Computed values

[GFN1-xTB (tight binding)] titanium dioxide-II, uniaxial [010] strain of -1.2%: volume = 9.1 Å3/atom; vs experiment: unstrained TiO2 (P42/mnm): volume 10.41 Å³/atom (diffraction)
[MS1] rhombohedral CdSrAg2Cl6 [R3, No. 146]: E_f = -1.27 eV atom⁻¹
[Vashishta (force field)] wurtzite InP [P63mc], -2.4% uniaxial strain along [11-20], other dimensions held: strain energy = 4.917 meV/atom, uniaxial stress σ (positive in tension) = -2.550 GPa
[PET-MAD-S 1.6+D3(BJ) (machine-learned potential)] tetragonal AgYSr2F8 [I4/mmm, No. 139]: C44 = 34.13 GPa, polycrystalline Poisson's ratio ν (Hill average) = 0.308, longitudinal wave velocity of the polycrystalline aggregate = 5.147 km s⁻¹, transverse elastic wave velocity in the polycrystal = 2.711 km s⁻¹, Debye temperature from elastic constants = 365.9 K
[r²SCAN] rhombohedral Ti3ZrS8 [R-3m, No. 166] (remark: doubtful: the cell and its end members may not have kept one structure): mixing energy relative to TiS2 and ZrS2 in the Fd-3m structure = 10.52 meV/atom
[SevenNet-l3i5+D3(BJ) (machine-learned potential)] monoclinic InAl2GaPAs3 [Pm, No. 6]: volume = 23.4 Å3/atom
[BEEF-vdW] hexagonal Ga3Cu2Ca [P6/mmm, No. 191]: electronic DOS in a window of about ±0.2 eV centered on the Fermi energy = 0.278 states/eV per atom
[r²SCAN] monoclinic GaAlO3: G_VRH = 94.31 GPa, Hill-averaged Young's modulus = 243.7 GPa, largest normal-mode wavenumber at the simulation cell's Brillouin-zone center = 810.9 cm-1, mixing energy relative to Ga2O3 and Al2O3 in the C2/m structure = 13.50 meV/atom, polycrystalline Poisson's ratio ν (Hill average) = 0.292, longitudinal wave velocity of the polycrystalline aggregate = 8.191 km s⁻¹
[PET-OMAD-S+D3(BJ) (machine-learned potential)] monoclinic NbSe2I2 [C2/m, No. 12] (remark: doubtful: it relaxed to a cell whose proportions differ from the given one's by over 8%; without LO-TO splitting): highest Γ-point phonon frequency = 325 cm-1
[HSE] monoclinic GaIn3Ca2Te8 [Pm, No. 6], +1.2% equibiaxial strain in (010) (remark: without LO-TO splitting): highest Γ-point phonon frequency = 216 cm-1
[PET-OMAD-S (machine-learned potential)] tetragonal Al2In2AsP3 [P-4m2, No. 115]: E_f = -0.34 eV atom⁻¹
[LAK] orthorhombic ZnHgBeSe3 [Imm2, No. 44] (remark: doubtful: it includes the strain energy of another functional's geometry): E_f = -0.54 eV atom⁻¹
[DD-r2SCANH] ZnCdSn2P3As [P1], -1% biaxial strain in the (001) plane: calculated energy gap = 1.19 eV
[r²SCAN] Ba2RhNbO6 [Fm-3m]: E_f = -2.72 eV atom⁻¹
[HSE] InGaAl2Sb4 [P-42m]: calculated minimum direct band gap = 1.088 eV
[r²SCAN] trigonal PdRb2F6 [P-3m1, No. 164]: density = 4.491 g/cm^3, mean distance to the closest neighbouring atom = 2.153 Å, a-axis length = 5.903 Å, lattice parameter c = 4.796 Å, average of the 12 shortest interatomic distances from the Rb site = 2.986 Å